Simulation summary

MoTi4Zr2N7(0 0 1) slab in C2/m, 13.5 Å film by AM05 -> work function 1.81 eV
Gd2Ge2O7 (gadolinium pyrogermanate) in C2/m by DFT (PBEsol) -> bulk modulus 121 GPa
Ga2CoMn in P4/mmm by r2SCAN meta-GGA (remark: doubtful) -> lattice constant a 2.806 Å, lattice constant c 6.499 Å
Fe3Si (triiron silicide) in Fm-3m, Pd_Fe (next to 8 Fe), 8.33% Pd by HSE06 hybrid DFT -> density of states within about 0.4 eV of the Fermi level 0.471 states/eV per atom, spin polarisation near the Fermi level -44.40 %, net spin moment of the cell 28.46 μB, largest spin moment on one atom 2.868 μB
HfPdIn2 in P4/mmm, Ge substituting for In, 1 in 16 by PET-OMAD-S (machine-learned potential) -> substitution energy 0.07 eV
Zn4BeS5 in R3m by DFT (PBEsol) -> elastic Debye temperature 390.5 K
CaNbBi2O8 in Cmmm, (100) surface, 10.4 Å film by HSE06 hybrid DFT -> density of states within about 0.2 eV of the Fermi level 0.081 states/eV per atom
orthorhombic SnAg3 by r2SCAN meta-GGA -> density of states within about 0.4 eV of the Fermi level 0.246 states/eV per atom
Zn2CuRh3, thin film exposing the (010) face, about 13 Å thick ({110} on the underlying cubic axes), with Au for the outermost Cu by HSE06 hybrid DFT -> work function 5.15 eV
In7GaSe5S3 in Pm, sheet, 2 layers by HSE06+D3(BJ) -> mean electron mass 0.19 electron masses
AgNCO in Cmcm by r2SCAN+D3(BJ) -> lattice constant a 3.698 Å, lattice constant b 10.92 Å, lattice constant c 5.822 Å [measured: a = 3.88, b = 10.752, c = 5.804 Å (crystal structure redetermination, on the paper's own axes)]
Al4Pt4Ba(1 0 0) slab in I4/m, 8.7 Å film by r2SCAN meta-GGA (remark: doubtful) -> density of states within about 0.2 eV of the Fermi level 0.493 states/eV per atom
Zr5Pb3 in P63/mcm, Mg substituting for Pb, 1 in 12 by DFT-LDA (remark: doubtful: it includes the strain energy of another functional's geometry) -> substitution energy 1.46 eV
UNa4O5 in I4/m, Na_i^0, 40-atom cell, from the pure elements by SevenNet-0 (machine-learned potential) -> defect formation energy 0.25 eV
Mn2N in P-31m by HSE06 hybrid DFT -> density of states within about 0.4 eV of the Fermi level 0.363 states/eV per atom, spin polarisation near the Fermi level -17.02 %, largest spin moment on one atom 2.805 μB [measured: Mn2N (orthorhombic, Pbcn): ordered moment 1.6 μB (for Mn, 120 K)]
GaSn6Ge8C3 in P1, far pair by DFT (PBEsol) (remark: doubtful) -> interaction energy of the pair (negative for attraction) -0.122 eV
Zn2Ag5Ca2 in P4/mmm, Ca_i^0, 36-atom cell, from the pure elements by PET-OMAD-S (machine-learned potential) -> defect formation energy 1.30 eV
Rh2NiS4 in I41/amd by HSE06 hybrid DFT -> density of states within about 0.4 eV of the Fermi level 0.435 states/eV per atom
Al3GaP2Sb2(0 1 0) slab in Cm, 10.3 Å film by TM -> ionization potential 5.20 eV
NbHfC in Cm by PET-OMat-S (machine-learned potential) -> highest zone-centre vibration of the computed cell 623.1 cm⁻¹
SrGa2Si2 in P-3m1, (11-20) surface, 8.4 Å film by r2SCAN meta-GGA -> ionization potential 3.34 eV
In3Zn4La2Mg in C222, Cd_In (4-fold site), 1 in 9 by r2SCAN meta-GGA -> substitution energy 0.57 eV
Pt3SnS4Se4 in Cm, free-standing 2D crystal, 1 layer by DFT-LDA -> computed band gap 0.91 eV
Sn4CdHg3S8 in P-3m1 by PET-OMat-S (machine-learned potential) -> energy of formation -0.26 eV per atom
Si8Ge3Sn5 in P1, C_Sn (next to 1 Ge and 3 Si), 1 in 10 by DFT (PBEsol) -> computed gap between filled and empty levels 0.000 eV
TaMoN in P4/nmm, Se substituting for N, 1 in 8 by DFT-LDA (remark: doubtful: it includes the strain energy of another functional's geometry) -> substitution energy 5.93 eV
Al2Ag3Sr in P6/mmm, Mg_Ag, 1 in 18 by PET-OMAD-S (machine-learned potential) -> substitution energy 0.25 eV
AlCo3(11-20) slab in P-6m2, 3.8 Å film by r2SCAN meta-GGA -> work function 4.44 eV
Cu4Mn3Ge2 in P-62m by r2SCAN meta-GGA -> lattice constant a 6.995 Å, lattice constant c 2.817 Å, density 7.848 g/cm³, mean distance to the nearest neighbour 2.507 Å, shortest distance between two atoms 2.483 Å
SnSiGe2 in P-4m2, Bi_Ge (next to 4 Si), 1 in 16 by DFT-LDA -> substitution energy 1.04 eV
Ni6MoHf in P-6m2, Mn_Ni (site 1 of 2), 1 in 18 by r2SCAN meta-GGA -> lattice constant a 5.159 Å, lattice constant c 4.198 Å, mean distance from the doped site to its 12 nearest neighbours 2.561 Å, change in volume per atom 0.070 %
ZnS (zinc sulfide) in P3m1, Na_Zn (site 2 of 8), 1 in 24 by r2SCAN+D3(BJ)-ATM (remark: doubtful) -> net spin moment of the cell 0.000 μB, largest spin moment on one atom 0.000 μB